[evGW0@r2SCAN] wolframite-type NbScO₄ (space group P2/c): theoretical widest DOS gap near the Fermi level EF = 5.644 eV, theoretical E_LUMO − E_HOMO = 5.644 eV; vs experimental value: optical gap = 4.8 eV (from a fit with excitons, not a Tauc plot, at room temperature, by diffuse reflectance, on a powder)
[HISS] orthorhombic aluminum manganese tungsten oxide (Al₂MnWO₈) (space group Cmmm), Mg-on-Al substitution, substitution level 1/4: theoretical widest DOS gap near the Fermi level EF = 1.252 eV, theoretical E_LUMO − E_HOMO = 0.592 eV, total spin moment per cell = 5 μB, largest atomic spin magnetic moment = 2.768 μB
[MS2] ferroelectric CsH₂AsO₄, S-on-O substitution (site 1 of 2), substitution level 1/16: theoretical widest DOS gap near the Fermi level EF = 4.125 eV, theoretical E_LUMO − E_HOMO = 4.125 eV
[PBEsol+D3] orthorhombic strontium lanthanum oxide (SrLa₂O₄) (space group Cmcm), Ba-on-La substitution, x_Ba = 12.5% (remark: doubtful: the cells may differ in a second way, such as a distortion that only some of them made, so their differences needn't come from the stated change): theoretical widest DOS gap near the Fermi level EF = 2.569 eV, theoretical E_LUMO − E_HOMO = 0.000 eV
[evGW@r2SCAN] beta-TaLi₃O₄ (space group C2/c): theoretical widest DOS gap near the Fermi level EF = 7.585 eV, theoretical E_LUMO − E_HOMO = 7.585 eV; vs experimental value: smallest direct gap = 4.85 eV (diffuse reflectance)
[r2SCAN meta-GGA] CsPbI3 (space group Cmcm): theoretical widest DOS gap near the Fermi level EF = 2.776 eV, theoretical E_LUMO − E_HOMO = 2.776 eV
[GGA-PBEsol] spinel Ni₂GeO₄, Zr-on-Ni substitution, substitution level 1/8: theoretical widest DOS gap near the Fermi level EF = 0.434 eV, theoretical E_LUMO − E_HOMO = 0.000 eV
[GAM] silver gold chloride (AgAuCl₄), two-dimensional crystal: theoretical widest DOS gap near the Fermi level EF = 1.056 eV, theoretical E_LUMO − E_HOMO = 1.056 eV
[HSE06 hybrid DFT] rhombohedral magnesium lutetium aluminum oxide (MgLuAlO₄) (space group R3m), neutral vacancy on the O sublattice (next to 1 Al and 3 Mg), periodic cell with 28 atoms: theoretical widest DOS gap near the Fermi level EF = 3.114 eV, theoretical E_LUMO − E_HOMO = 3.114 eV
[rVV10] SbTeBr (space group P3m1): theoretical widest DOS gap near the Fermi level EF = 0.637 eV, theoretical E_LUMO − E_HOMO = 0.637 eV
[DD-RSH-CAM] Zn₂SiO₄-II, Te-on-Zn substitution, substitution level 1/8 (remark: doubtful): theoretical widest DOS gap near the Fermi level EF = 4.127 eV; vs experimental value: undoped Zn2SiO4 (willemite, R-3): band gap = 5.4 eV
[HISS] monoclinic Zn₄Cd₂S₅Se (space group Cm): theoretical widest DOS gap near the Fermi level EF = 2.042 eV, theoretical E_LUMO − E_HOMO = 2.042 eV
[HSE06 hybrid DFT] cubic Co₄B₆O₁₃ (space group I-43m), neutral vacancy on the B sublattice, periodic cell with 46 atoms (remark: not the ground state): theoretical widest DOS gap near the Fermi level EF = 1.722 eV, theoretical E_LUMO − E_HOMO = 0.363 eV, total spin moment per cell = 27 μB, largest atomic spin magnetic moment = 2.931 μB
[DD-RSH-CAM] tetragonal lithium copper aluminum selenide (LiCuAl₂Se₄) (space group I-4): theoretical widest DOS gap near the Fermi level EF = 3.723 eV, theoretical E_LUMO − E_HOMO = 3.723 eV
[GGA-PBEsol] triclinic Cd₃Mg₃Se₄Te₂ (space group P1), neutral vacancy on the Cd sublattice (site 2 of 3), periodic cell with 24 atoms (remark: doubtful: the moment doesn't fit the electron count, so bands are partly filled on this k-mesh): theoretical widest DOS gap near the Fermi level EF = 1.392 eV, theoretical E_LUMO − E_HOMO = 0.000 eV
[HSE06 hybrid DFT] Cd4HgS4Se (space group P1), Cl substituting for S (site 4 of 4), 1 in 16: theoretical widest DOS gap near the Fermi level EF = 1.487 eV, theoretical E_LUMO − E_HOMO = 0.000 eV
[GGA-PBEsol] orthorhombic yttrium gallium sulfide (Y₃GaS₆) (space group Cmc2₁), Ge-on-Ga substitution, substitution level 1/4: theoretical widest DOS gap near the Fermi level EF = 1.108 eV, theoretical E_LUMO − E_HOMO = 0.000 eV; vs experimental value: undoped Y3GaS6 (Cmc21): band gap = 2.88 eV (powder, optical absorption edge)
[HSE06 hybrid DFT] monoclinic indium aluminum arsenide (In₃AlAs₄) (space group Cm), Fe-on-Al substitution (site 2 of 2), substitution level 1/6 (remark: doubtful: the result may have an error that comes from the set-up or the analysis): theoretical widest DOS gap near the Fermi level EF = 0.611 eV, theoretical E_LUMO − E_HOMO = 0.611 eV
[HSE06 hybrid DFT] Ba2CePtO6 (space group Fm-3m), neutral Ce vacancy, 40-atom cell: theoretical widest DOS gap near the Fermi level EF = 1.671 eV, theoretical E_LUMO − E_HOMO = 0.000 eV, largest atomic spin magnetic moment = 0.401 μB
[GGA-PBEsol] trigonal indium aluminum phosphide (In₂AlP₃) (space group P3m1): theoretical widest DOS gap near the Fermi level EF = 1.118 eV, theoretical E_LUMO − E_HOMO = 1.118 eV
[r2SCANh] trigonal Hg₂Cd₄SeTe₅ (space group P3m1): theoretical widest DOS gap near the Fermi level EF = 0.800 eV, theoretical E_LUMO − E_HOMO = 0.800 eV
[r2SCAN+D3(BJ)] gamma-GaSe, Si-on-Se substitution (site 2 of 2), substitution level 1/14: theoretical widest DOS gap near the Fermi level EF = 0.564 eV, theoretical E_LUMO − E_HOMO = 0.293 eV; vs experimental value: undoped GaSe (R3m): band gap = 2.1 eV (Photoluminescence)
[DD-r2SCANH] K2ZnSi2O6 (space group C2221), N substituting for O (site 1 of 4), 1 in 24 (remark: doubtful): theoretical widest DOS gap near the Fermi level EF = 5.711 eV
[r2SCAN meta-GGA] NaMgSb (space group P4/nmm): theoretical widest DOS gap near the Fermi level EF = 1.497 eV, theoretical E_LUMO − E_HOMO = 1.497 eV